First-principles data

PBEsol predicts that Tl₂PdF₃Br (Amm2) has an electron effective mass of 0.83 m_e. PET-OMat-S (machine-learned potential) predicts that Mg₆GeO₈ (Fm3̄m) has a bulk modulus of 135 GPa. PBEsol predicts that CaTeF₆ (C2/m) (remark: doubtful) has an electron effective mass of 1.16 m_e. PBEsol gives Ge₃C (P4̄m2) a formation energy of 0.53 eV/atom. HSE06 predicts that CN (Pnnm) (-1% uniaxial strain along [010]) has a longest distance from C to its first shell of neighbours of 1.573 Å and a mean transverse strain of 0.163 %. LDA gives intermetallic TaCu₂Al (P4/mmm) (lattice fixed to that of TaCo₂Al) (remark: doubtful) a density of states within about 0.2 eV of the Fermi level of 0.479 states/eV per atom. GW (G0W0@r2SCAN) gives ScHOSe (P21/m) (on the lattice of YHOSe) a computed smallest direct gap of 3.515 eV. PBEsol predicts that SnHfO3 (P21/m) has a formation energy of -2.71 eV/atom. r2SCAN gives intermetallic Ta₄Pd₅Au (Cmmm) (remark: without LO-TO splitting) a highest zone-center phonon of 200 cm-1. HISS+SOC predicts that ordered Mg₀.₅Zn₁.₅Pd (P6/mmm) has a density of states within about 0.2 eV of the Fermi level of 0.297 states/eV per atom. HSE06+D3 gives solid hydrogen peroxide (HO) ((110) in-plane biaxial strain of +1.6%) a lowest optical phonon at the zone centre (negative if imaginary) of 86.75 cm⁻¹. MEAM (force field) predicts that Co2Fe3 (C2/m) (+2.4% biaxial strain in the (001) plane, other dimensions held) has an energy relative to the unstrained cell of 19.00 meV/atom and a mean in-plane stress, positive in tension of 10.31 GPa. vdW-DF-C09 predicts that TiPdGe (F-43m) (-0.75% biaxial strain in the (110) plane) has a volume of 17.0 Å³/atom. Measurements on unstrained TiPdGe (P-62m) find a volume of 15.52 Å³/atom (293 K, diffraction). r2SCAN predicts that zinc tantalum nitride (Zn₂TaN₃) (Cmc2₁) has a static dielectric constant of 12.1. PET-OMat-S (machine-learned potential) predicts that nickel antimonide (Ni₃Sb) (I4/mmm) (remark: without LO-TO splitting) has a highest zone-center phonon of 239 cm-1. PBEsol gives ordered Ca₀.₈Ba₀.₂Te (I4/mmm) (remark: doubtful) a static dielectric constant of 14.2.